Simulation summary

Q: What does PBE give for a (110)-oriented surface of TaVC2 [P4/mmm] (10.9 Å thick layer)?
A: The average DOS within approximately ±0.2 eV of the Fermi level is 0.557 states/eV per atom.

Task: estimate the MACE-MPA-0 (machine-learned potential) result for ScPO4 [I-4].
Answer: mean atomic volume 22 Å³ per atom
As measured, ScPO4 (I41/amd) has a volume of 10.43 Å³/atom (diffraction).

Q: What does PET-MAD-S 1.6 (machine-learned potential) give for a (101)-oriented surface of AlTh2 [I4/mcm] (9.0 Å thick layer)?
A: The E_surf is 1.3 J m⁻².

Q: What does PBEsol give for a substitutional W impurity (W_Mo) in bcc Mo (site fraction 1/32)?
A: The average DOS within approximately ±0.4 eV of the Fermi level is 0.665 states/eV per atom.

Q: What does PBE give for a (110)-oriented surface of RhVHf2 [P4/mmm] (4.5 Å thick layer)?
A: The average DOS within approximately ±0.2 eV of the Fermi level is 1.134 states/eV per atom.

Q: What does WC give for AlPt [P4/mmm]?
A: The average DOS within approximately ±0.2 eV of the Fermi level is 0.345 states/eV per atom and the ⟨v_F⟩ is 8.842 10⁵ m/s.

Task: estimate the LDA result for a (100)-oriented surface of SnSi5 [I-4m2] (4.0 Å thick hydrogen-passivated film).
Answer: CBM depth below vacuum 3.4 eV

Task: estimate the RPBE result for a (0001)-oriented surface of hexagonal diamond Sn (3.9 Å thick hydrogen-passivated film).
Answer: CBM depth below vacuum 4.2 eV